LAK run on YAlWO₆ (P312, #149) finished: electron effective mass = 1.25 mₑ
DFT (PBEsol) run on CsK2OCl (P4/mbm) (remark: doubtful) finished: mean electronic dielectric constant ε_∞ = 3.038, orientationally averaged refractive index in the long-wavelength limit = 1.743
SG4 run on Ba₂ScO₃F (P4/nmm, #129), ε_[001] = -2.4%, uniaxial finished: atomic volume = 16.2 Å³/atom
HSEsol+SOC run on B3GaAlSb5 (R3m) (remark: doubtful: the gap is so narrow that the bands may be crossed or inverted) finished: calculated energy band gap = 0.12 eV
rVV10 run on Ti₂Mo₂S₅Te₃ (P3m1, #156) finished: C33 = 52.31 GPa, C44 = 8.37 GPa, polycrystalline Poisson's ratio ν (Hill average) = 0.333
DFT (LDA) run on CaCoSn (P4/nmm, #129) finished: D(E) averaged from about 0.2 eV below to about 0.2 eV above E_F = 0.753 states/eV per atom, spin polarization near the Fermi level = 15.30 %, max. atomic spin moment m_s = 0.672 μ_B
DFT (r2SCAN) run on Pd2B (Pnnm), +1% uniaxial strain along [001] finished: longest Pd–X distance (X = first-shell neighbor) = 2.130 Å, average transverse strain = -0.333 %
DFT (r2SCAN) run on NaZrS₂ (R3̄m, #166) finished: formation energy per atom = -1.77 eV atom⁻¹
r2SCAN+rVV10 run on Pt₂SiGe₃ (P3m1, #156) finished: D(E) averaged from about 0.2 eV below to about 0.2 eV above E_F = 0.381 states/eV per atom
hybrid DFT (HSE06) run on WNi₄ (I4/m, #87) finished: D(E) averaged from about 0.2 eV below to about 0.2 eV above E_F = 0.512 states/eV per atom
MACE-MPA-0 (machine-learned potential) run on MnFe2Ru (I4/mmm) finished: lowest optical phonon frequency at Γ (imaginary shown as negative) = 142.2 1/cm
DFT (PBEsol) run on Pd2SiGeS8 (P-1) (remark: doubtful) finished: electron effective mass = 0.45 mₑ
hybrid DFT (HSE06) run on YAgTe2 (P212121) finished: atomic volume = 30.0 Å³/atom
revTPSS run on In₂SnS (I4̄2d, #122) (remark: doubtful: it includes the strain energy of another functional's geometry) finished: formation energy per atom = -0.13 eV atom⁻¹
hybrid DFT (HSE06) run on Ga₃AlP₂Sb₂ (P3m1, #156), ε_[112̄0] = +1%, uniaxial finished: E_strain = 0.762 meV atom⁻¹, uniaxial stress (+ tensile, − compressive) = 1.003 GPa
hybrid DFT (HSE06) run on BeCd₃Se₄ (I4̄2m, #121) finished: lowest optical phonon frequency at Γ (imaginary shown as negative) = 54.29 1/cm
HISS run on Fe₆TlGe (P4/mmm, #123) (remark: doubtful: it relaxed to a cell whose proportions differ from the given one's by over 8%) finished: atomic volume = 14.6 Å³/atom
r2SCAN+D3(BJ) run on CsRbNa2Ti2O6 (Amm2), +3.6% uniaxial strain along [100] finished: E_strain = 12.48 meV atom⁻¹, uniaxial stress (+ tensile, − compressive) = 7.323 GPa
DFT (LDA) run on Hf3Te2 (I4/mmm), +3% uniaxial strain along [100] finished: D(E) averaged from about 0.2 eV below to about 0.2 eV above E_F = 0.503 states/eV per atom, E_strain = 6.002 meV atom⁻¹, uniaxial stress (+ tensile, − compressive) = 3.016 GPa
rMGGAC run on BiSbTe (C2/m, #12), under an applied pressure of 1 GPa finished: D(E) averaged from about 0.2 eV below to about 0.2 eV above E_F = 0.077 states/eV per atom
SevenNet-0 (machine-learned potential) run on HfZr₃O₂ (C2/m, #12) (remark: doubtful: it relaxed to a cell whose proportions differ from the given one's by over 8%) finished: Voigt–Reuss–Hill shear modulus = 47.47 GPa, Young's modulus (Voigt–Reuss–Hill average) = 126.7 GPa, highest zone-center phonon frequency of the computed cell = 381.3 1/cm, E_mix (ref. Zr₂O and Hf₂O, both Pnnm) = -2.933 meV atom⁻¹, polycrystalline Poisson's ratio ν (Hill average) = 0.334, longitudinal sound velocity v_l (polycrystalline) = 4.807 km s⁻¹
DFT (r2SCAN) run on LuSc3O6 (R-3) finished: theoretical density = 5.234 g/cm³, average distance from each atom to its closest neighbor = 2.073 Å, cell parameter a = 5.491 Å, unit cell dimension c = 14.79 Å, ⟨d⟩ from the Lu site to its 6 NNs = 2.217 Å
MS-B86bl run on Cd₃Sn₃S₂Se₄ (P3̄m1, #164), at the lattice parameters of Pb₃Sn₃S₂Se₄ (remark: doubtful: the gap is so narrow that the bands may be crossed or inverted) finished: calculated E_g (direct) = 0.338 eV
vdW-DF-C09 run on NaYSeTe (R3m, #160) finished: atomic volume = 27.7 Å³/atom
hybrid DFT (HSE06) run on Nb₃Ru (Fm3̄m, #225), under an applied pressure of 10 GPa finished: calculated energy band gap = 0.00 eV
SCAN+rVV10 run on Cs2RbKS2 (P-4m2) finished: direction-averaged hole mass m_h (harmonic mean) = 2.267 mₑ, E_mix (ref. Rb₃KS₂ and Cs₃KS₂, both P4̄m2) = 11.75 meV atom⁻¹
DFT (PBEsol) run on V₃Ta₂TiC₆ (P4mm, #99) finished: calculated energy band gap = 0.00 eV
r2SCAN+D4 run on GaSiO₃ (P3̄1m, #162), +1.5% [0001]/[112̄0] shear strain finished: E_strain = 0.342 meV atom⁻¹, σ_shear = 0.645 GPa
hybrid DFT (HSE06) run on In4BSb5 (Imm2) finished: atomic volume = 31.0 Å³/atom
BEEF-vdW run on CuAu-ordered CuInS₂ (P4̄m2, #115), under biaxial strain of -1% in the (001) plane finished: atomic volume = 22.1 Å³/atom; vs lab value: unstrained CuInS2 (I-42d): volume 21.20 Å³/atom (diffraction)
evGW@r2SCAN run on Li₂ZnPbO₄ (I4̄2m, #121), at the lattice parameters of Li₂CdPbO₄ finished: calculated E_g (direct) = 2.179 eV
PET-MAD-S 1.6 (machine-learned potential) run on HfZrN₂ (P6₃/mmc, #194) finished: lowest optical phonon frequency at Γ (imaginary shown as negative) = 85.89 1/cm